Simulation summary

Q: What does hybrid DFT (HSE06) give for Cd2GeSiAs4 [I-42m]?
A: The calculated band gap is 0.00 eV.

Q: What does HISS give for HfTaSeTe$_3$ [Pm] (+2% isotropic strain within the (001) plane)?
A: The calculated band gap is 0.00 eV.

Task: estimate the B1WC result for SrCaS$_4$ [C2/m].
Answer: calculated band gap 1.45 eV

Task: estimate the r2SCAN0 result for Rb$_2$ZnS$_2$ [Ibam].
Answer: calculated band gap 4.61 eV

Q: What does SCAN+rVV10 give for Hf$_3$B$_2$N [P$\bar{3}$m1] (+2.4% [0001] uniaxial strain, lateral dimensions fixed)?
A: The calculated band gap is 0.00 eV.

In the lab, unstrained As2Te3 (amorphous) shows an optical gap of 0.82 eV (298 K, Tauc extrapolation, quadratic law, optical absorption).
Task: estimate the HSE12 result for beta-As$_2$Te$_3$ (+1.5% isotropic strain within the (0001) plane).
Answer: calculated band gap 0.41 eV

Task: estimate the HISS result for Mn2Fe3Pd2Ni3 [P4/mmm] (on the lattice of Mn2Fe3Co2Ni3).
Answer: calculated band gap 0.00 eV

Q: What does DFT (r2SCAN) give for Cs2PbHgCl6 [Fm-3m] (-3.6% uniaxial strain along [111])?
A: The calculated band gap is 1.60 eV.

Task: estimate the PBEsol+D3(BJ) result for AgH [P6$_3$mc].
Answer: calculated band gap 0.76 eV

Measurements on GaS (3-layer polytype, R-3m) find a band gap of 2.55 eV (film, room-temperature photoluminescence).
Task: estimate the MN12-SX result for GaS [R$\bar{3}$m] (-1% isotropic strain within the (10$\bar{1}$0) plane).
Answer: calculated band gap 2.54 eV

Task: estimate the hybrid DFT (HSE06) result for La2GaAl2Pb [P-6m2].
Answer: calculated band gap 0.00 eV

Task: estimate the hybrid DFT (HSE06) result for Y$_3$Sc$_3$Al$_2$N$_8$ [R3m] (uniaxial [1$\bar{1}$00] strain of +0.75%).
Answer: calculated band gap 1.06 eV

Q: What does hybrid DFT (HSE06) give for Cd$_2$Zn$_4$S$_5$Te [P3]?
A: The calculated band gap is 2.65 eV.

Task: estimate the TM result for MnAu2Ga [Pmmm].
Answer: calculated band gap 0.00 eV

Task: estimate the HISS result for Al$_3$PBi$_2$ [P4/mmm].
Answer: calculated band gap 0.00 eV

Task: estimate the rev-vdW-DF2 result for AlAsSiS [P3m1].
Answer: calculated band gap 1.01 eV

Task: estimate the r2SCAN+D3(BJ) result for Ge$_2$Sn$_3$S$_2$Se$_8$ [P3m1] (constrained to the Zr$_2$Sn$_3$S$_2$Se$_8$ lattice).
Answer: calculated band gap 0.33 eV

Q: What does DFT (r2SCAN) give for Sc2C3N6 [R-3c] (at 5 GPa)?
A: The calculated band gap is 3.52 eV.

Q: What does hybrid DFT (HSE06) give for Fe$_2$Co$_3$Pt$_4$ [C2/m]?
A: The calculated band gap is 0.00 eV.

Q: What does DFT (r2SCAN) give for Mg$_4$GaPb$_5$ [P4/mmm] (constrained to the Mg$_4$GaSn$_5$ lattice)?
A: The calculated band gap is 0.00 eV.

Q: What does TM give for BaNiGe$_2$ [R$\bar{3}$m]?
A: The calculated band gap is 0.00 eV.

Task: estimate the PBEsol+D3 result for Ba$_2$ZnBi$_2$ [Ibam] (+2.4% [010] uniaxial strain, lateral dimensions fixed).
Answer: calculated band gap 0.28 eV

Q: What does MVS give for Cr3Pt13 [Amm2] (remark: not the ground state)?
A: The calculated band gap is 0.00 eV.

Task: estimate the DFT (r2SCAN) result for Sn$_3$GeO$_8$ [Pmmm] (remark: doubtful).
Answer: calculated band gap 1.54 eV

Task: estimate the hybrid DFT (HSE06) result for SrSnZr$_2$O$_6$ [R3] (4 GPa).
Answer: calculated band gap 3.76 eV

Task: estimate the rev-vdW-DF2 result for HfSn$_2$S$_4$Se$_2$ [C2/m].
Answer: calculated band gap 0.31 eV

Task: estimate the hybrid DFT (HSE06) result for LaY$_4$LuO$_9$ [Cm].
Answer: calculated band gap 5.42 eV

Task: estimate the hybrid DFT (HSE06) result for Sn$_3$GeSi$_2$ [C222$_1$].
Answer: calculated band gap 0.87 eV

Q: What does hybrid DFT (HSE06) give for Na4GaCl5 [C2/m] (+1% biaxial strain in the (001) plane)?
A: The calculated band gap is 4.71 eV.

Task: estimate the hybrid DFT (HSE06) result for MoCo$_2$Ni [P4/mmm].
Answer: calculated band gap 0.00 eV

Q: What does GW (G0W0@r2SCAN) give for Na$_2$CdGeSe$_3$Te [Cm]?
A: The calculated band gap is 1.93 eV.

Task: estimate the GW (G0W0@r2SCAN) result for GeAs$_2$Te$_4$ [R$\bar{3}$m] (remark: doubtful).
Answer: calculated band gap 0.24 eV